First-principles data

With HSE06, we obtain for monoclinic Ga1 In4 N6 Y1 (No. 8) a calculated E_g (direct) of 1.652 eV. Calculations on trigonal Ge1 O8 Si3 (No. 156) with PBE (remark: doubtful: it includes the strain energy of another functional's geometry) yield a heat of formation of -2.4 eV per atom. With LDA, we obtain for rhombohedral In1 Mn3 O6 (No. 146) (remark: not the ground state) a magnetic moment of 1.2 μB/atom. With PBE, we obtain for Li2TaNbS6 (R3) (-1% biaxial strain in the (0001) plane) a wavenumber of the lowest-lying optical phonon at the Brillouin zone centre (negative if imaginary) of 63.19 cm-1. Calculations on hexagonal Ag1 Bi1 Eu1 (No. 194) with LDA (remark: doubtful) yield a density of states N(E) averaged over approximately E_F ± 0.2 eV of 0.482 states/eV per atom and a spin polarisation near the Fermi level of 80.02 %. With PBE, we obtain for Ni2SeS (P-6m2) (+5.4% shear strain between [1-100] and [0001]) (remark: doubtful: the average over energy may be far from the value at the Fermi level itself, and can even change the other way) a density of states N(E) averaged over approximately E_F ± 0.2 eV of 0.656 states/eV per atom. With CHGNet 0.3.0 (machine-learned potential), we obtain for ThCr2Si2-type PrCo2Si2 (biaxially strained by -1.6% in the (001) plane) a total energy per atom referenced to zero strain of 3.487 meV per atom and an average in-plane stress (tensile positive) of -2.205 GPa. Calculations on orthorhombic Ge1 Hf1 O8 Sn2 (No. 35) with PBE yield a volume of 12 A^3/atom. Calculations on BaCuZrO4 (I4mm) (at 8 GPa) with PBEsol yield a volume of 13 A^3/atom. With PBE, we obtain for bcc Cr a volume of 12 A^3/atom. As measured, it has a volume of 11.99 Å³/atom (diffraction). Calculations on HfZrNbN3 (I4mm) (+2% biaxial strain in the (110) plane, other dimensions held) with PBEsol (remark: doubtful: the average over energy may be far from the value at the Fermi level itself, and can even change the other way) yield a density of states N(E) averaged over approximately E_F ± 0.2 eV of 0.358 states/eV per atom. With PBE, we obtain for rhombohedral Li2 O6 Sb1 Ta1 (No. 146) a heat of formation of -2.2 eV per atom. With PBEsol, we obtain for cubic Co1 Fe1 (No. 221) an elastic stiffness constant C12 of 179.1 GPa, an elastic stiffness constant C44 of 144.2 GPa, a largest on-site spin moment of 2.683 Bohr magnetons, a Poisson's ratio (Voigt–Reuss–Hill average) of 0.302, a longitudinal sound velocity v_l (polycrystalline) of 6.328 km s⁻¹ and an aggregate shear-wave velocity V_S of 3.371 km s⁻¹. Experimentally, it has an ordered moment of 2.9 μB (for Fe, ordered alloy, neutron diffraction and magnetometer). Calculations on zinc-blende ZnS (No. 216) with PET-OMat-S (machine-learned potential) yield a volume of 20 A^3/atom. In the lab, it shows a volume of 19.09 Å³/atom (diffraction). With HSE06@PBE, we obtain for yellow TlI a calculated band-gap energy of 2.7 eV. Measurements on it find a band gap of 2.87 eV (single crystal, 2 K, polarised reflectance). Calculations on trigonal As1 Au1 Te2 (No. 156) with PBEsol yield a mass density of 7.165 g/cm3, a nearest-neighbor distance averaged over all atoms of 2.661 angstrom, a unit-cell parameter a of 4.678 angstrom, a unit-cell parameter c of 6.445 angstrom and a ⟨d⟩ from the As site to its 4 NNs of 2.721 angstrom. With rVV10, we obtain for orthorhombic Se1 Sn1 (No. 63) a volume of 28 A^3/atom. Experimentally, Se1 Sn1 (Fm-3m) has a volume of 27.27 Å³/atom (diffraction). With PBE, we obtain for YSc2Ga3N6 (P3m1) (remark: doubtful: it includes the strain energy of another functional's geometry) a heat of formation of -1.0 eV per atom. With SCAN, we obtain for rhombohedral Sb1 Sc1 Se2 Te1 (No. 160) (remark: doubtful) a density of states N(E) averaged over approximately E_F ± 0.2 eV of 0.091 states/eV per atom. With LDA, we obtain for Pt2TiCu9 (P4/mmm) a calculated band-gap energy of 0.0 eV. With PBE+D3(BJ), we obtain for Hf4ZrS2Se8 (P-3m1) (at 6 GPa) a unit-cell parameter a of 3.587 angstrom, a unit-cell parameter c of 28.37 angstrom, a mass density of 7.888 g/cm3, a nearest-neighbor distance averaged over all atoms of 2.598 angstrom, a minimum distance from S to its nearest neighbors of 2.507 angstrom and a maximum distance from S to its first-shell neighbors of 2.507 angstrom. With revPBE+D3(BJ), we obtain for CaTl2Si2 (P4mm) (remark: doubtful) a density of states N(E) averaged over approximately E_F ± 0.2 eV of 0.251 states/eV per atom. Calculations on tetragonal Al1 As7 In6 (No. 119) with PET-OMAD-S (machine-learned potential) yield a wavenumber of the lowest-lying optical phonon at the Brillouin zone centre (negative if imaginary) of 34.53 cm-1. With PBEsol, we obtain for orthorhombic Ge1 O8 Si1 Sn2 (No. 65) (+1.5% [010] uniaxial strain) a total energy per atom referenced to zero strain of 2.819 meV per atom and a σ_uniaxial (tensile > 0) of 6.150 GPa. With PBEsol, we obtain for tetragonal Al6 Co2 Ir1 (No. 123) (pressurized to 4 GPa) a density of states N(E) averaged over approximately E_F ± 0.2 eV of 0.432 states/eV per atom. With PET-OMAD-S (machine-learned potential), we obtain for tetragonal Bi2 Ge1 Se2 Te2 (No. 119) a volume of 29 A^3/atom. Calculations on monoclinic Al4 Ga4 P7 Sb1 (No. 6) with PET-MAD-S 1.6 (machine-learned potential) (remark: without LO-TO splitting) yield a highest Γ-point phonon frequency of 449 cm-1. Calculations on wurtzite AlN (+2% [0001] uniaxial strain) with PBEsol yield a mean lateral strain ε_lat of -0.383 %. Calculations on trigonal S1 Se2 V2 (No. 164) (pressurized to 1 GPa) with rSCAN yield a magnetic moment of 0.8 μB/atom. With PBEsol, we obtain for orthorhombic Cu3 Pd3 Sn2 (No. 25) a heat of formation of -0.3 eV per atom. With PBE, we obtain for hexagonal Ba1 O1 (No. 194) a wavenumber of the lowest-lying optical phonon at the Brillouin zone centre (negative if imaginary) of 76.25 cm-1, an average electronic part of the relative permittivity of 3.643, a n_avg (long-wavelength limit, mean over directions) of 1.909 and a birefringence Δn (n_e − n_o) of -0.002. When Ba1 O1 (Fm-3m) is measured, the electronic permittivity is 3.9 (square of refractive index) and the refractive index is 1.98 (at 589.3 nm, 293 K). Calculations on trigonal Hg1 Se2 Zn1 (No. 156) with PBE yield a volume of 27 A^3/atom.